Simulation summary

compound; space group; system; lab value; functional; result
Zn6TlNaK2O8; #4; -; -; r2SCAN; "density 5.15 g/cm³; energy above competing phases 43 meV/atom"
TlNaSe; #216; -; -; at 0 K, r²SCAN+rVV10; "largest clamped Pockels coefficient r 17.83 pm/V; largest clamped n³r 277.9 pm/V; clamped n³r over the permittivity along the field in the best direction 20.64 pm/V"
Cs4KSiBiAs2; #11; temperature: 300; -; r2SCAN; lattice thermal conductivity along c at 300 K by the Boltzmann equation in r2SCAN 0.23 W/(m K)
Mo3V2H; #119; -; -; r2SCAN; energy of formation -0.1 eV per atom
SnRa3O; #221; temperature: 300, bands: hse06; -; Boltzmann transport at a constant relaxation time (r²SCAN's bands fitted to HSE06's, with spin-orbit coupling); Seebeck coefficient without doping at 300 K 10 μV/K
trifluorosulfonium tetrafluoroborate; #160; -; -; HSE06+D3; calculated band gap 7.8 eV
SnGeO3; #148; -; -; r²SCAN+rVV10; net moment 0.0 μB per atom
Ta3Ga2InN8; #212; without spin polarization; -; r²SCANh; energy of formation -0.8 eV per atom
GaGe2; #141; -; -; r2SCAN; "root-mean-square Fermi velocity 7.96 10⁵ m/s; plasma frequency along a 5.12 eV; plasma frequency along b 5.12 eV; plasma frequency along c 3.59 eV"
GaPd; #62; -; GaPd (P213): volume 14.68 Å³/atom (295 K, diffraction); r2SCAN; volume 16 Å³ per atom
Sc3As2Te; #194; spin-orbit: if heavy; -; the bands' velocities (r²SCAN, with PBEsol's spin-orbit correction); plasma energy in r2SCAN, with any correction for spin-orbit coupling 2.90 eV
TiGe3O8; Cmmm; temperature: 300; -; r2SCAN; "lattice thermal conductivity in its best direction at 300 K by the Boltzmann equation in r2SCAN 29.32 W/(m K); mean lattice thermal conductivity with one isotope of each element at 300 K by the Boltzmann equation in r2SCAN 24.25 W/(m K); share of the heat-carrying phonons' scattering that is by four-phonon collisions at 300 K by the Boltzmann equation in r2SCAN 4.0 %; free path beyond which half of the heat is carried at 300 K by the Boltzmann equation in r2SCAN 45.6 nm; lattice thermal conductivity along a at 300 K by the Boltzmann equation in r2SCAN 20.82 W/(m K); lattice thermal conductivity along b at 300 K by the Boltzmann equation in r2SCAN 20.66 W/(m K)"
aluminum nitride; #216; -; AlN (F-43m): smallest direct gap 5.93 eV (film, spectroscopic ellipsometry); evGW0 from r²SCAN; least direct gap by evGW0 6.52 eV
TlSbPo2; #194; -; -; r²SCAN+rVV10; bulk modulus 35 GPa
Sr2OI2; #72; -; volume 31.09 Å³/atom (173 K, diffraction); r2SCAN; volume 32 Å³ per atom
ZnTa2O6; P42/mnm; -; -; r2SCAN; "lattice thermal conductivity along a at 300 K by the Boltzmann equation in r2SCAN 4.60 W/(m K); lattice thermal conductivity along b at 300 K by the Boltzmann equation in r2SCAN 4.60 W/(m K); lattice thermal conductivity along c at 300 K by the Boltzmann equation in r2SCAN 4.05 W/(m K); free path beyond which half of the heat is carried at 300 K by the Boltzmann equation in r2SCAN 11.9 nm; mean lattice thermal conductivity with one isotope of each element at 300 K by the Boltzmann equation in r2SCAN 4.44 W/(m K); share of the heat-carrying phonons' scattering that is by four-phonon collisions at 300 K by the Boltzmann equation in r2SCAN 14.7 %"
V2PbBaO7; #7; -; -; DD-r²SCANH with spin-orbit coupling; calculated band gap 5.2 eV
InSbSe3; #12; -; -; r²SCAN+rVV10; "shear modulus 14 GPa; Young's modulus 37 GPa"
Zr2AlSc2N5; #12; -; -; r2SCAN; "density 5.54 g/cm³; energy above competing phases 170 meV/atom; cohesive energy 6.53 eV/atom; states at Fermi level 0.23 per eV per atom"
SnSrSeS2; #62; -; -; HSE06+D3; net moment 0.0 μB per atom
HfTi3Ir4GeSb3; R3m; -; -; r2SCAN; bulk modulus 169 GPa
CaSn4Te5; I4/m; -; -; r²SCAN+rVV10; energy of formation -0.6 eV per atom
ZnThSbN; #129; -; -; r2SCAN; net moment 0.0 μB per atom
TlBiSe2; P4/mmm; -; -; r²SCAN+rVV10; energy of formation -0.3 eV per atom
TiPd2O6; #136; -; -; r2SCAN; volume 11 Å³ per atom
sodium metavanadate; #6; -; NaVO3 (C2/c): band gap 3.1 eV (powder, 295 K, diffuse reflectance); r²SCAN+U; calculated band gap 1.6 eV
Bi2SbS3; #164; temperature: 300, bands: hse06, doping: 20; -; Boltzmann transport in two models of scattering (r²SCAN's bands fitted to HSE06's, with spin-orbit coupling); two-signed Seebeck coefficient at 300 K 0.0 μV/K
SnZn2S2Cl4; #115; -; -; r²SCAN+rVV10 with independent particles and HSE06's gap, at 589 nm; "birefringence at 589 nm, if that lies below the direct gap 0.007; refractive index at 589 nm, if that lies below the direct gap 2.06"
MnCr3B8 (11-1) surface; #6; -; -; r2SCAN; surface energy 2.6 J/m²
Zr2Si2AsSe; #99; spin-orbit: if heavy; -; r2SCAN; "phonon-limited resistivity at 300 K along the best direction in r2SCAN, with any correction for spin-orbit coupling 18.58 μΩ cm; ratio of the highest to the lowest resistivity by direction in r2SCAN, with any correction for spin-orbit coupling 8.88; phonon-limited resistivity at 77 K by Ziman's formula in r2SCAN, with any correction for spin-orbit coupling 2.85 μΩ cm; rise of the phonon-limited resistivity with temperature at 300 K in r2SCAN, with any correction for spin-orbit coupling 0.392 % per K; Drude lifetime of the electrons at 300 K 13.4 fs; plasma energy in r2SCAN 3.71 eV"
PtNi2Co (101) surface; #123; -; -; r2SCAN; work function 4.7 eV
potassium dithioferrate; #14; -; -; r2SCAN; calculated least direct gap 1.25 eV